Ag2CdSn [Fm-3m]
functional: GGA-PBE
volume: 21.2 Å³/atom

Ge3Si7 [R3m], at 1.5 GPa
functional: MACE-MPA-0 (machine-learned potential)
volume: 20.9 Å³/atom

Cd5HgSe8Zn2 [P3m1], +2% uniaxial strain along [0001]
functional: GGA-PBE
volume: 28.6 Å³/atom

stishovite (O2Si)
functional: rigid-ion Morse (force field)
volume: 8.4 Å³/atom
experiment: volume 7.76 Å³/atom (diffraction)